At the HISS level, a (101)-oriented surface of alpha″-Fe₈N (8.3 Å slab) shows a largest local magnetic moment (spin contribution) of 3.168 μB.
At the r2SCAN+rVV10 level, a (100)-oriented surface of Cd₂SnGeAs₄ (I-4, #82) (15.1 Å slab) shows an electron affinity χ of 4.1 eV.
At the DFT (r2SCAN) level, the V(Mn)× defect in MnFe₂Ni (P-6m2, #187) (periodic cell with 36 atoms) shows a density of states within about 0.4 eV of the Fermi energy of 0.957 states/eV per atom, a spin polarization near the Fermi level of -66.23 % and a largest local magnetic moment (spin contribution) of 3.611 μB.
At the DFT (r2SCAN) level, Sc₅Te₃ (P-31m, #162) shows a unit-cell parameter a of 8.515 Å and a c-axis lattice parameter of 5.790 Å.
According to HISS, a substitutional vanadium impurity at the Hf site in Hf₂MoO₆ (C2/m, #12) (x_V = 25%) has a net spin magnetisation per cell of 5 μB and a largest local magnetic moment (spin contribution) of 1.707 μB.
At the hybrid DFT (HSE06) level, the Ge(Pt) defect in Pt₃In₂ (P6₃/mmc, #194) (site fraction 1/24) (remark: doubtful: it includes the strain energy of another functional's geometry) shows a substitution energy of 1.4 eV.
At the PET-OMat-S (machine-learned potential) level, BaNiCu₂ (R-3m, #166) shows an elastic stiffness constant C44 of 8.44 GPa and an isotropic Poisson ratio (VRH) of 0.337.
At the r2SCAN+D3(BJ) level, the Li(Ta) defect (site 1 of 2) in 4Hb-tantalum diselenide (site fraction 1/12) shows a density of states within about 0.4 eV of the Fermi energy of 0.528 states/eV per atom.
According to hybrid DFT (HSE06), a (11-20)-oriented surface of Sc₄IrCoNi₂ (R-3m, #166) (11.1 Å slab) has an electron work function of 3.8 eV.
At the DFT (r2SCAN) level, the V(Sr)× defect (site 2 of 2) in NaSr₂LaS₄ (P2/m, #10) (periodic cell with 32 atoms) shows a net spin magnetisation per cell of 2 μB and a largest local magnetic moment (spin contribution) of 0.389 μB.
At the HSE06+D3(BJ) level, the S(Se)× defect in ordered SnS₁.₆Se₀.₄ (P-3m1, #164) (periodic cell with 45 atoms) shows a calculated max. energy gap near E_F of 1.539 eV and a calculated energy gap between occupied and unoccupied states of 1.539 eV. When undoped SnS1.6Se0.4 (alloy, P-3m1) is measured, the band gap is 1.9 eV (300 K, piezoreflectance).
At the DFT-PBEsol level, a thin (001)-oriented layer of ZrMnGe (around 14 Å in thickness, indices relative to the ordered structure's axes, outermost Zr exchanged for Ti) shows an average distance from each atom to its closest neighbor of 2.498 Å, a thickness between the outermost atoms of 9.824 Å and a distance from a substituent to the closest unsubstituted atom of the slab of 2.479 Å.
At the DFT (r2SCAN) level, a (11-20)-oriented surface of InSiO₃ (P-31m, #162) (7.1 Å slab) shows an ionization energy of 7.3 eV.
According to DFT (r2SCAN), Cd substituting for Al in Zr6AlC4 (P21/m) (1 in 4) has a density of states within about 0.4 eV of the Fermi energy of 0.349 states/eV per atom.
At the DFT (LDA) level, a neutral P-on-In antisite (next to 4 P) in In2Al4P5Sb (P3m1) (36-atom cell, from the pure elements) (remark: doubtful: it includes the strain energy of another functional's geometry) shows a formation enthalpy of 2.1 eV.
At the hybrid DFT (HSE06) level, a neutral B interstitial in LaYSbO2 (I4mm) (25-atom cell, from the pure elements) (remark: doubtful: it includes the strain energy of another functional's geometry) shows a formation enthalpy of 1.3 eV.
At the DFT (LDA) level, the (10-10) surface of AcOH (R-3m) (6.0 Å film) (remark: doubtful: it includes the strain energy of another functional's geometry) shows a surface energy γ of 1.2 J/m².
At the PET-OMat-S (machine-learned potential) level, Au substituting for Pd in MoSi2-type Ti2Pd (I4/mmm) (1 in 9) shows a substitution energy of 0.4 eV.
At the DFT (r2SCAN) level, Cd substituting for Li in KLiMgO2 (C2/m) (1 in 6) shows a unit-cell parameter a of 11.27 Å, a b-axis length of 3.377 Å, a c-axis lattice parameter of 8.422 Å, an average nearest-neighbor distance at the 6-coordinate dopant site of 2.399 Å and a change in cell volume per atom of 6.863 %.
According to hybrid DFT (HSE06), a (101)-oriented surface of Mn₂GeSe₄ (I-42m, #121) (15.2 Å slab) (remark: not the ground state) has a calculated VBM–CBM gap of 1.8 eV.
According to hybrid DFT (HSE06), the V(Ni)× defect (site 1 of 4) in Sc₃Ni₈Sn (Cm, #8) (periodic cell with 36 atoms) has a density of states within about 0.4 eV of the Fermi energy of 0.552 states/eV per atom.
At the r2SCAN+rVV10 level, a neutral Se vacancy (next to 3 Mo) in W3MoSe4Te4 (P-6m2) (48-atom cell) (remark: doubtful) shows a net spin magnetisation per cell of 0.117 μB and a largest local magnetic moment (spin contribution) of 0.029 μB.
According to PET-OMAD-S (machine-learned potential), V₂IrRh₅ (Amm2, #38) has a Hill-averaged shear modulus G_H of 145.5 GPa, a Young's modulus (Voigt–Reuss–Hill average) of 371.6 GPa, a Γ-point frequency of the computational cell's topmost phonon branch of 264.2 cm⁻¹, an isotropic Poisson ratio (VRH) of 0.277, a polycrystalline P-wave velocity of 6.103 km s⁻¹ and a S-wave velocity of the polycrystalline material of 3.388 km s⁻¹.
At the DFT-PBEsol level, a neutral As vacancy (site 2 of 7) in In7AlPAs7 (Pmm2) (32-atom cell) (remark: doubtful) shows a net spin magnetisation per cell of 0.373 μB and a largest local magnetic moment (spin contribution) of 0.031 μB.